Calculated properties

dreyerite (BiVO4) / PET-MAD, Reuss's bound at 300 K, on a structure that the potential relaxed and DFT didn't / bulk modulus 107 GPa [lab value: BiVO4 (C2/c): bulk modulus 150 GPa]
monoclinic Cu2GeS3 / revPBE+D3 / bulk modulus 85 GPa
NiSO4·H2O (space group C2/c) / r²SCAN+U / bulk modulus 68 GPa [lab value: bulk modulus 63.4 GPa (single crystal, single-crystal XRD in a diamond-anvil cell to 2.3 GPa)]
alpha-CuInSe2 / RPBE / bulk modulus 46 GPa [lab value: bulk modulus 62 GPa (chalcopyrite)]
zircon-type CeVO4 / rev-vdW-DF2 / bulk modulus 114 GPa [lab value: bulk modulus 118.9 GPa (zircon, high-pressure powder XRD)]
Ni / optB86b-vdW / bulk modulus 214 GPa [lab value: bulk modulus 176 GPa (polycrystal, annealed, commercial purity)]
spinel Ge3N4 / LDA / bulk modulus 249 GPa [lab value: bulk modulus 254 GPa (room-temperature compression curve)]
B1 CaTe / r²SCAN / bulk modulus 40 GPa [lab value: bulk modulus 42 GPa (powder)]
bismuthinite (Bi2S3) / GGA-PBEsol / bulk modulus 38 GPa [lab value: bulk modulus 36.6 GPa]
tetragonal BaWO4 / LDA / bulk modulus 72 GPa [lab value: bulk modulus 57 GPa (scheelite, powder x-ray diffraction under pressure)]
fluorite-type AuGa2 / BEEF-vdW / bulk modulus 52 GPa
Ti2SnC MAX phase / OFR2 / bulk modulus 148 GPa [lab value: bulk modulus 152 GPa (MAX phase)]